rock-salt CaS, +0.75% isotropic strain within the (001) plane by PET-OMAD-S+D3(BJ) (machine-learned potential) → volume 21.7 Å³/atom; vs experiment: unstrained CaS (Fm-3m): volume = 23.03 Å³/atom (diffraction)
KF in No. 225, +2% isotropic strain within the (001) plane by PBEsol+D3 → volume 18.9 Å³/atom; vs experiment: unstrained KF (Fm-3m): volume = 19.11 Å³/atom (diffraction)
C in No. 227, P = 12 GPa by PBEsol → volume 5.5 Å³/atom; vs experiment: C (Fd-3m) at ambient pressure: volume = 5.67 Å³/atom (303 K, diffraction)
B1 PbS by MS2 → volume 26.0 Å³/atom; vs experiment: volume = 25.98 Å³/atom (200 K, diffraction)
body-centered cubic Nb by PBEsol → volume 17.5 Å³/atom; vs experiment: volume = 18.56 Å³/atom (diffraction)
hexagonal close-packed Zr, P = 3 GPa by PBEsol → elastic constant C13 82.27 GPa, elastic constant C33 186.3 GPa, elastic constant C44 20.72 GPa, Poisson's ratio (Hill average) 0.373, longitudinal speed of sound in a polycrystal 4.620 km/s, transverse speed of sound in a polycrystal 2.079 km/s; vs experiment: Zr (P63/mmc) at ambient pressure: C13 = 65.3 GPa (single crystal, ultrasonic), C33 = 173 GPa, Poisson's ratio = 0.34 (298 K), longitudinal speed of sound = 4.65 km/s (polycrystal, 293 K); Zr (hexagonal, P63/mmc) at ambient pressure: C44 = 33 GPa (single crystal), transverse speed of sound = 2250 m/s (298 K)
Sr2InTaO6 in I4/m, on the lattice of Sr2GaTaO6 by HSE06@PBE → calculated smallest direct gap 6.684 eV; vs experiment: unstrained Sr2InTaO6 (P21/c): band gap = 3.84 eV (powder, diffuse reflectance)
NbMo2 in No. 139 by r2SCAN → formation energy -0.12 eV/atom
B2 YAu in No. 221 by AM05 → volume 22.1 Å³/atom; vs experiment: volume = 22.54 Å³/atom (diffraction)
3C-SiC in No. 216 by r2SCAN → hole mass (harmonic mean over directions) 0.467 m_e; vs experiment: hole mass = 0.45 m_e (3C)
Ca2BeN2 in No. 139 by PBEsol → shear modulus (Hill average) 42.68 GPa, Young's modulus (Hill average) 111.0 GPa, elastic constant C11 181.2 GPa, elastic constant C12 38.81 GPa, elastic constant C13 42.32 GPa
beta-CdIn2Se4 in No. 82 by PET-OMAD-S (machine-learned potential) → formation energy -0.54 eV/atom